Relaxed structures from a DFT study of Cr on C's site in C (Fd-3m)

They can include metastable forms, forms that only their symmetry keeps from distorting, and reference structures, such as a clean host or a free molecule. Many lattices were held, and may come from another functional.

A supercell with the defect (63 C and 1 Cr atoms, charge +1, net moment 1 μB), relaxed in r2SCAN:
64
Lattice="0 0 7.1222 0 -7.1222 0 7.1222 0 0" pbc="T T T"
Cr 0.445 -6.678 0.445
C 4.006 -6.677 0.445
C 2.26 -4.867 0.44
C 0.445 -3.116 0.445
C 4.006 -3.116 0.445
C 5.752 -1.365 0.44
C 5.752 -4.867 0.45
C 2.26 -1.365 0.45
C 3.127 -5.785 1.337
C 1.336 -4 1.333
C 4.876 -3.987 1.336
C 3.135 -2.245 1.336
C 6.675 -2.232 1.333
C 4.885 -0.447 1.337
C 6.53 -5.661 1.461
C 1.482 -0.571 1.461
C 0.443 -4.876 2.246
C 4.002 -4.892 2.23
C 2.228 -3.12 2.227
C 5.784 -3.112 2.227
C 0.446 -1.356 2.246
C 4.009 -1.34 2.23
C 2.26 -6.682 2.255
C 5.752 -6.672 2.255
C 1.336 -5.789 3.122
C 4.876 -5.786 3.135
C 3.114 -4.006 3.116
C 6.674 -3.992 3.13
C 1.337 -2.24 3.13
C 4.897 -2.226 3.116
C 3.135 -0.446 3.135
C 6.675 -0.443 3.122
C 0.445 -6.677 4.006
C 4.006 -6.677 4.006
C 2.228 -4.895 4.002
C 5.784 -4.895 4.01
C 0.445 -3.116 4.006
C 4.006 -3.116 4.006
C 2.228 -1.337 4.01
C 5.784 -1.337 4.002
C 3.135 -5.786 4.877
C 6.675 -5.789 4.89
C 1.337 -3.992 4.882
C 4.897 -4.006 4.896
C 3.114 -2.226 4.897
C 6.674 -2.24 4.882
C 1.336 -0.443 4.89
C 4.876 -0.446 4.877
C 2.26 -6.672 5.757
C 5.752 -6.682 5.757
C 0.446 -4.876 5.767
C 4.009 -4.892 5.783
C 2.228 -3.112 5.785
C 5.784 -3.12 5.785
C 0.443 -1.356 5.767
C 4.002 -1.34 5.783
C 1.482 -5.661 6.551
C 6.529 -0.571 6.551
C 4.885 -5.785 6.675
C 3.135 -3.987 6.676
C 6.675 -4 6.68
C 1.336 -2.232 6.68
C 4.876 -2.245 6.676
C 3.127 -0.447 6.675

A supercell with the defect (215 C and 1 Cr atoms, charge +1, net moment 1 μB), relaxed in r2SCAN:
216
Lattice="0 0 10.6834 0 -10.6834 0 10.6834 0 0" pbc="T T T"
Cr 0.465 -10.246 0.437
C 4.017 -10.238 0.445
C 7.556 -10.238 0.445
C 5.787 -8.454 0.445
C 2.267 -8.422 0.437
C 9.307 -8.425 0.45
C 0.445 -6.672 0.444
C 4.021 -6.663 0.444
C 7.554 -6.664 0.445
C 2.228 -4.897 0.445
C 5.787 -4.897 0.445
C 9.346 -4.897 0.445
C 0.445 -3.121 0.446
C 4.021 -3.13 0.446
C 7.553 -3.13 0.445
C 9.304 -1.369 0.441
C 5.787 -1.339 0.445
C 2.268 -1.37 0.454
C 3.135 -9.346 1.337
C 6.671 -9.346 1.338
C 1.338 -7.557 1.332
C 4.901 -7.562 1.336
C 8.428 -7.541 1.338
C 3.119 -5.784 1.336
C 6.672 -5.781 1.336
C 10.236 -5.784 1.337
C 1.337 -4.01 1.338
C 4.902 -4.013 1.337
C 8.454 -4.01 1.336
C 3.148 -2.254 1.34
C 6.672 -2.231 1.337
C 10.236 -2.236 1.334
C 4.902 -0.448 1.338
C 8.436 -0.448 1.339
C 10.089 -9.232 1.451
C 1.487 -0.579 1.472
C 5.787 -10.238 2.229
C 4.013 -8.455 2.229
C 7.554 -8.452 2.231
C 0.444 -8.438 2.245
C 2.228 -6.674 2.227
C 5.786 -6.674 2.228
C 9.342 -6.668 2.229
C 0.445 -4.897 2.228
C 4.009 -4.898 2.228
C 7.565 -4.896 2.228
C 2.232 -3.127 2.231
C 5.788 -3.12 2.229
C 9.346 -3.12 2.228
C 4.021 -1.342 2.233
C 7.559 -1.339 2.229
C 2.267 -10.246 2.261
C 9.307 -10.234 2.258
C 0.448 -1.362 2.252
C 1.338 -9.351 3.126
C 4.901 -9.347 3.121
C 8.428 -9.346 3.142
C 3.117 -7.567 3.116
C 6.672 -7.563 3.12
C 10.232 -7.55 3.133
C 1.336 -5.785 3.118
C 4.896 -5.787 3.118
C 8.454 -5.783 3.119
C 3.12 -4.011 3.12
C 6.677 -4.007 3.118
C 10.237 -4.009 3.119
C 1.34 -2.249 3.139
C 4.902 -2.231 3.121
C 8.456 -2.227 3.117
C 3.148 -0.45 3.145
C 6.672 -0.446 3.121
C 10.236 -0.444 3.127
C 0.445 -10.239 4.011
C 4.021 -10.239 4.02
C 7.554 -10.238 4.02
C 2.228 -8.456 4.009
C 5.786 -8.455 4.01
C 9.342 -8.455 4.015
C 0.446 -6.669 4.014
C 4.007 -6.677 4.007
C 7.566 -6.675 4.008
C 2.228 -4.898 4.009
C 5.787 -4.897 4.008
C 9.346 -4.896 4.008
C 0.445 -3.127 4.017
C 4.009 -3.119 4.009
C 7.567 -3.117 4.007
C 2.232 -1.341 4.018
C 5.788 -1.338 4.011
C 9.346 -1.337 4.01
C 3.119 -9.347 4.9
C 6.672 -9.347 4.902
C 10.236 -9.346 4.9
C 1.336 -7.565 4.898
C 4.896 -7.566 4.897
C 8.454 -7.564 4.9
C 3.117 -5.787 4.897
C 6.676 -5.786 4.897
C 10.236 -5.784 4.9
C 1.336 -4.011 4.902
C 4.897 -4.007 4.898
C 8.456 -4.007 4.897
C 3.119 -2.23 4.902
C 6.677 -2.228 4.897
C 10.237 -2.229 4.9
C 1.337 -0.447 4.9
C 4.902 -0.446 4.903
C 8.454 -0.446 4.9
C 2.228 -10.238 5.787
C 5.787 -10.238 5.787
C 9.346 -10.238 5.787
C 0.445 -8.456 5.786
C 4.009 -8.455 5.785
C 7.565 -8.456 5.788
C 2.228 -6.675 5.785
C 5.787 -6.676 5.786
C 9.346 -6.675 5.787
C 0.446 -4.896 5.787
C 4.007 -4.897 5.787
C 7.567 -4.897 5.787
C 2.228 -3.118 5.789
C 5.787 -3.117 5.787
C 9.346 -3.118 5.786
C 0.445 -1.337 5.787
C 4.009 -1.338 5.789
C 7.565 -1.338 5.786
C 1.337 -9.346 6.674
C 4.902 -9.347 6.67
C 8.454 -9.347 6.674
C 3.12 -7.563 6.672
C 6.677 -7.565 6.676
C 10.237 -7.564 6.674
C 1.336 -5.782 6.672
C 4.897 -5.785 6.676
C 8.456 -5.787 6.677
C 3.117 -4.006 6.677
C 6.676 -4.007 6.676
C 10.236 -4.01 6.674
C 1.336 -2.228 6.676
C 4.896 -2.227 6.677
C 8.454 -2.229 6.673
C 3.12 -0.445 6.674
C 6.671 -0.446 6.671
C 10.236 -0.446 6.674
C 0.445 -10.237 7.562
C 4.021 -10.237 7.553
C 7.553 -10.238 7.553
C 2.232 -8.453 7.556
C 5.788 -8.455 7.563
C 9.346 -8.456 7.564
C 0.445 -6.666 7.557
C 4.009 -6.674 7.565
C 7.567 -6.676 7.566
C 2.228 -4.895 7.565
C 5.787 -4.896 7.566
C 9.346 -4.897 7.565
C 0.446 -3.123 7.56
C 4.007 -3.116 7.567
C 7.565 -3.118 7.565
C 2.228 -1.336 7.565
C 5.785 -1.338 7.564
C 9.341 -1.339 7.558
C 3.148 -9.343 8.429
C 10.236 -9.349 8.447
C 1.34 -7.544 8.434
C 10.231 -2.244 8.439
C 1.338 -0.44 8.448
C 8.426 -0.448 8.43
C 6.672 -9.346 8.452
C 4.902 -7.562 8.453
C 8.456 -7.566 8.457
C 3.119 -5.781 8.454
C 6.677 -5.786 8.456
C 10.237 -5.784 8.455
C 1.336 -4.008 8.456
C 4.896 -4.006 8.456
C 8.454 -4.01 8.454
C 3.117 -2.226 8.458
C 6.671 -2.23 8.453
C 4.9 -0.446 8.453
C 2.268 -10.229 9.313
C 5.787 -10.238 9.345
C 9.304 -10.242 9.314
C 4.021 -8.451 9.341
C 7.559 -8.454 9.344
C 0.448 -8.431 9.322
C 2.232 -6.666 9.343
C 5.788 -6.673 9.345
C 9.346 -6.673 9.346
C 0.445 -4.896 9.346
C 4.009 -4.895 9.346
C 7.565 -4.898 9.346
C 2.228 -3.119 9.347
C 5.785 -3.12 9.346
C 9.341 -3.125 9.345
C 0.443 -1.354 9.329
C 4.013 -1.338 9.345
C 7.553 -1.342 9.342
C 1.487 -9.211 10.105
C 10.079 -0.567 10.116
C 4.902 -9.345 10.236
C 8.436 -9.345 10.235
C 6.672 -7.562 10.237
C 10.236 -7.557 10.24
C 3.148 -7.538 10.234
C 1.337 -5.783 10.236
C 4.902 -5.78 10.237
C 8.454 -5.784 10.238
C 3.12 -4.009 10.238
C 6.671 -4.012 10.237
C 10.236 -4.009 10.237
C 8.426 -2.253 10.236
C 1.338 -2.235 10.243
C 4.9 -2.231 10.238
C 3.135 -0.446 10.237
C 6.671 -0.447 10.236

A supercell with the defect (63 C and 1 Cr atoms, charge +1, net moment 1 μB), relaxed in HSE06 with r2SCAN's correction to the forces for the k-mesh:
64
Lattice="0 0 7.0868 0 -7.0868 0 7.0868 0 0" pbc="T T T"
Cr 0.444 -6.645 0.442
C 3.987 -6.645 0.442
C 2.25 -4.843 0.438
C 5.725 -4.843 0.446
C 0.444 -3.101 0.442
C 3.987 -3.101 0.442
C 2.25 -1.36 0.446
C 5.725 -1.36 0.438
C 3.111 -5.755 1.332
C 1.329 -3.979 1.328
C 4.852 -3.966 1.331
C 3.119 -2.233 1.331
C 6.642 -2.22 1.328
C 4.86 -0.444 1.332
C 6.497 -5.63 1.457
C 1.473 -0.569 1.457
C 2.25 -6.649 2.244
C 5.725 -6.641 2.244
C 0.443 -4.852 2.235
C 3.984 -4.869 2.218
C 2.218 -3.105 2.216
C 5.757 -3.098 2.216
C 0.445 -1.351 2.235
C 3.99 -1.334 2.218
C 1.329 -5.759 3.107
C 4.852 -5.756 3.12
C 3.098 -3.985 3.101
C 6.641 -3.971 3.116
C 1.33 -2.228 3.116
C 4.872 -2.214 3.101
C 3.119 -0.443 3.12
C 6.642 -0.44 3.107
C 0.444 -6.645 3.985
C 3.987 -6.645 3.985
C 2.218 -4.871 3.982
C 5.757 -4.871 3.989
C 0.444 -3.101 3.985
C 3.987 -3.101 3.985
C 2.218 -1.332 3.989
C 5.757 -1.332 3.982
C 3.119 -5.756 4.854
C 6.642 -5.759 4.867
C 1.33 -3.971 4.858
C 4.872 -3.985 4.873
C 3.098 -2.214 4.873
C 6.641 -2.228 4.858
C 1.329 -0.44 4.867
C 4.852 -0.443 4.854
C 2.25 -6.641 5.727
C 5.725 -6.649 5.727
C 0.445 -4.852 5.736
C 0.443 -1.351 5.736
C 3.99 -4.869 5.753
C 2.218 -3.098 5.755
C 5.757 -3.105 5.755
C 3.984 -1.334 5.753
C 1.473 -5.63 6.517
C 6.497 -0.569 6.517
C 4.86 -5.755 6.643
C 3.119 -3.966 6.644
C 6.642 -3.979 6.647
C 1.329 -2.22 6.647
C 4.852 -2.233 6.644
C 3.111 -0.444 6.643

A supercell with the defect (63 C and 1 Cr atoms, charge +1, net moment 1 μB), relaxed in PBEsol with r2SCAN's correction to the forces for the k-mesh:
64
Lattice="0 0 7.1099 0 -7.1099 0 7.1099 0 0" pbc="T T T"
Cr 0.449 -6.667 0.442
C 4 -6.666 0.444
C 2.259 -4.859 0.44
C 5.742 -4.859 0.446
C 0.445 -3.111 0.444
C 4 -3.111 0.444
C 2.258 -1.364 0.447
C 5.742 -1.364 0.441
C 3.122 -5.774 1.336
C 1.334 -3.993 1.331
C 4.868 -3.979 1.335
C 3.13 -2.241 1.336
C 6.663 -2.227 1.332
C 4.875 -0.446 1.337
C 6.515 -5.653 1.457
C 1.483 -0.57 1.461
C 0.448 -4.871 2.239
C 3.998 -4.885 2.225
C 2.225 -3.115 2.223
C 5.775 -3.108 2.223
C 0.444 -1.353 2.24
C 4.003 -1.339 2.226
C 2.259 -6.67 2.251
C 5.742 -6.664 2.251
C 1.334 -5.779 3.117
C 4.868 -5.775 3.131
C 3.109 -3.998 3.112
C 6.661 -3.986 3.124
C 1.335 -2.235 3.125
C 4.888 -2.221 3.112
C 3.13 -0.445 3.131
C 6.663 -0.441 3.117
C 0.445 -6.666 3.998
C 4 -6.666 3.999
C 2.225 -4.887 3.995
C 5.775 -4.887 4.002
C 0.446 -3.111 3.999
C 4 -3.111 3.999
C 2.225 -1.336 4.002
C 5.775 -1.336 3.995
C 3.13 -5.774 4.869
C 6.663 -5.778 4.883
C 1.335 -3.985 4.875
C 4.888 -3.998 4.888
C 3.108 -2.221 4.889
C 6.661 -2.234 4.876
C 1.334 -0.441 4.883
C 4.867 -0.445 4.869
C 2.258 -6.663 5.746
C 5.742 -6.669 5.746
C 0.444 -4.869 5.757
C 4.003 -4.884 5.771
C 2.225 -3.108 5.774
C 5.775 -3.115 5.774
C 0.447 -1.351 5.758
C 3.997 -1.338 5.772
C 1.482 -5.648 6.54
C 6.513 -0.568 6.542
C 4.875 -5.773 6.664
C 3.13 -3.979 6.665
C 6.663 -3.992 6.669
C 1.334 -2.227 6.669
C 4.867 -2.24 6.665
C 3.122 -0.446 6.664
